Computed values

* HfTi3Zr4N2 (#69): HSE03 volume 17 Å³/atom
* WC (Fm-3m): optB88-vdW volume 11 Å³/atom; vs experiment: WC (P-6m2): volume 10.32 Å³/atom (diffraction)
* KLa2NbO6 (#12): HSEsol volume 15 Å³/atom
* BaMg5P4 (#164): MACE-MPA-0 (machine-learned potential) volume 22 Å³/atom